Simulation summary

At the HSE level, chalcopyrite ZnSiSb2 shows a theoretical minimum vertical gap between the valence and conduction bands of 1.30 eV.
According to r2SCAN linear response, ZnFeRbP2 [Cccm, No. 66] has a linear-response magnon bandwidth W of 301 meV, a paramagnetic Curie temperature θp from linear-response theory of -2319 K and a spin-wave velocity (linear response) of 130.4 km s⁻¹.
According to r²SCAN, PtNiSc2P2 [Pmc21, No. 26] has a density ρ of 7.58 g cm⁻³, an E_hull (compound itself excluded from the hull) of -4 meV per atom, an energy of cohesion of 5.52 eV/atom and a DOS at EF of 0.046 per eV per atom.
According to GGA-PBE, cobalt antimony sulfide [P213, No. 198] has a volume per atom of 16.7 A^3/atom. Experimentally, CoSbS (Pmn21) has a volume of 17.15 Å³/atom (diffraction).
At the r²SCAN level, U2NiC2 [I4/mmm] shows a ΔHf of -0.28 eV/atom.
According to r²SCAN, TiCoLi2O4 [C2, No. 5] has a ΔHf of -2.39 eV/atom.
At the r2SCAN+rVV10 level, Li2MgI4 [I-4] shows a volume per atom of 35.3 A^3/atom.
According to PBEsol+DMFT at 600 K, paramagnetic, Ru4KO8 [I4/m, No. 87] has a mass enhancement m*/m from DFT+DMFT of 1.8, a γ per formula unit (DMFT) of 40.5 mJ/(mol K²), a largest DMFT instantaneous on-site magnetic moment (z component) of 1.65 μB, a largest dynamically screened local magnetic moment along a single axis in the paramagnetic phase (DMFT) of 0.7 μB and an Eg (DMFT, paramagnetic) of 0.0 eV.